Computed values

DFT-PBE run on HfPtBi (I4mm), (110) surface, 12.1 Å film finished: average nearest-neighbor distance = 2.827 Å, distance between the top and bottom atomic planes of the slab = 9.873 Å, minimum nearest-neighbour distance = 2.594 Å
PBE+D3(BJ) run on Al₃N₂As (Imm2), (100) surface, 6.6 Å thick layer finished: CBM depth below vacuum = 3.40 eV
r2SCAN+rVV10 run on AlVC2 (P3m1), neutral Al-on-V antisite (5-fold site), 32-atom cell, from the pure elements (remark: doubtful: it includes the strain energy of another functional's geometry) finished: formation enthalpy = 0.89 eV
DFT-PBEsol run on Ag₂CO₃ (P2₁/m) finished: E_form = -0.77 eV atom⁻¹ [measured: formation enthalpy -506.14 kJ/mol (298 K)]
PW91 run on ordered Cd₀.₅Hg₀.₅S (P3m1), (11-20) surface, 4.2 Å thick layer finished: ionisation energy = 5.89 eV
DFT (LDA) run on Cd₂Al₃InO₈ (R-3m) finished: calculated energy gap = 1.97 eV
SCAN run on Cs₂Pb₂I₅Br (I4/mmm) finished: E_form = -1.32 eV atom⁻¹
DFT-PBEsol run on B1 MgO finished: V/N = 9.4 Å^3/atom [measured: volume 9.31 Å³/atom (296 K, diffraction)]